First-principles data

Within r2SCAN+rVV10, the (1 0 1) surface plane of CaAuIn [Pnma, orthorhombic] is found to have an E_vac − E_F of 3.1 eV.
In the lab, CoNb2O6 (Pbcn) shows a density of 5.56 g/cm³. CoNb2O6 [P42/mnm, tetragonal] was studied in r2SCAN+rVV10, where its volumetric mass density equals 5.56 g/cc, its formation energy ΔE_cp relative to the most competing phases equals 22 meV atom⁻¹ and its atomisation energy per atom equals 6.52 eV atom⁻¹.
Within r2SCAN+U, V3MoO6 [R-3] is found to have a site magnetic moment (max.) of 1.71 μ_B, a magnetic polarization J of 0.64 T and an energy change from FM to the most stable non-FM ordering of -32 meV per magnetic atom.
Within r2SCAN+rVV10, the (1 1 0) surface plane of LaCrSb3 [Pbcm, orthorhombic] is found to have a specific surface energy of 0.8 J/m².
The (1 0 3) surface plane of BaZn2Sn2 [I4/mmm, tetragonal] was studied in DFT (r2SCAN) (remark: on (103), C next to Ba, H to Ba and Sn), where its r²SCAN barrier height E_b for dissociative chemisorption of gaseous CH4 equals 1.872 eV, its E_a(CH4* dissociation, r2SCAN) equals 2.02 eV and its r2SCAN transition-state energy for CH4 dissociation equals 1.87 eV.
Within DFT (r2SCAN), K2Mg2O3 [P21/c] is found to have a hole self-trapping energy of 0.733 eV and a hole polaron level depth (ε_pol − E_VBM) of 1.67 eV.
Ta2Re3Mn [P63/mmc, hexagonal] was studied in DFT (r2SCAN), where its site magnetic moment (max.) equals 2.75 μ_B, its magnetic polarization J equals 0.00 T, its Fermi-level spin polarization magnitude equals 0.00 % and its energy change from FM to the most stable non-FM ordering equals -43 meV per magnetic atom.
Within r2SCAN, against HSE06's band edges, interstitial H in Cs2Mg3SnP4 [Cm] is found to have a defect formation energy of interstitial hydrogen in the +1 charge state for E_F at the top of the valence band of 0.09 eV.
The (10-10) surface plane of CoSn [P6/mmm, hexagonal] was studied in DFT (r2SCAN), where its specific surface energy equals 1.2 J/m².
Within DFT (r2SCAN), YCuAl [P-62m, hexagonal] is found to have a formation energy of -0.5 eV atom⁻¹.
KCuHf2Se5 [Cmcm] was studied in DFT (r2SCAN), where its magnetic moment equals 0.0 μB per atom.
ilmenite-type ZnGeO3 [R-3, rhombohedral] was studied in DFT (r2SCAN), where its minimum swap energy ΔE_swap over pairs of unlike atoms equals 1.66 eV.
Within RPBE, the (0 0 1) surface plane of ZrNb [P4/nmm, tetragonal] (slab: large) is found to have an E_ad of O using RPBE of -2.45 eV.
Within DFT (r2SCAN), Ce5CO4 [I4/m, tetragonal] is found to have a mean atomic volume of 16 A^3/atom.
Si2BAs [I-42d, tetragonal] was studied in evGW0 from r2SCAN, where its smallest direct gap from eigenvalue self-consistent GW0 equals 0.80 eV.
Within DFT (r2SCAN), YbNb15 [Pm-3m, cubic] (non-spin-polarized) is found to have a mean atomic volume of 18 A^3/atom.
Within DFT (r2SCAN), Zr3O [R-3c, rhombohedral] is found to have a formation energy of -1.5 eV atom⁻¹.
LaMg4In2 [Pnnm] was studied in DFT (r2SCAN), where its formation energy equals -0.3 eV atom⁻¹.
Os3Ge7 [Im-3m, cubic] was studied in DFT (r2SCAN), where its magnetic moment equals 0.0 μB per atom.
Within r2SCAN+rVV10, TaPt3 [Pmmn, orthorhombic] is found to have a formation energy of -0.8 eV atom⁻¹.
Within r2SCAN+rVV10, La4CoGa [C2/c, monoclinic] is found to have a modulus of rigidity (G) of 16 GPa and an E of 39 GPa.
Within hybrid DFT (HSE06), BeCdSi2As4 [I-42m] is found to have a formation energy of -0.2 eV atom⁻¹.
The (001) surface of FePb2 [I4/mcm] was studied in DFT (r2SCAN), where its specific surface energy equals 0.5 J/m².
Y4SbS2 [Cmcm] was studied in DFT (r2SCAN), where its modulus of rigidity (G) equals 41 GPa and its E equals 106 GPa.
Within r2SCAN+D4, the (11-23) surface plane of Ag2HfBr6 [R-3, rhombohedral] is found to have a specific surface energy of 0.2 J/m².
Within r2SCAN+rVV10, CdZnSe2 [P-4m2] is found to have an elongation of the equilibrium morphology of 1, a flatness of the minimum-surface-energy crystal shape of 1.02, a Wulff area ratio A_{hkl}/A_total for the dominant form of 67 %, an average surface energy of the equilibrium crystal shape of 0.50 J/m², an energy of formation of a 5 nm nanocrystal of -0.659 eV atom⁻¹ and an ECS sphericity of 0.91.
Within r2SCAN+rVV10, Bi7RhSb24Se48 [Cm, monoclinic] is found to have a volumetric mass density of 6.07 g/cc, a formation energy ΔE_cp relative to the most competing phases of 41 meV atom⁻¹ and an atomisation energy per atom of 3.05 eV atom⁻¹.
Within DFT (r2SCAN), full-Heusler Co2ZrSn is found to have a modulus of rigidity (G) of 87 GPa and an E of 222 GPa.
Within r2SCANh, spinel ZnGa2O4 [Fd-3m, cubic] is found to have a magnetic moment of 0.0 μB per atom.
The (2 0 1) surface plane of sigma-phase Nb2Ir was studied in r2SCAN+rVV10, where its E_vac − E_F equals 4.0 eV.
Experimentally, CsAg3Se2 (C2/m) has a volume of 26.02 Å³/atom (diffraction). CsAg3Se2 [C2/m, monoclinic] was studied in DFT (r2SCAN), where its mean atomic volume equals 26 A^3/atom.
Within DFT (r2SCAN), MnCo5Ga2 [R-3m] is found to have a formation energy of -0.2 eV atom⁻¹.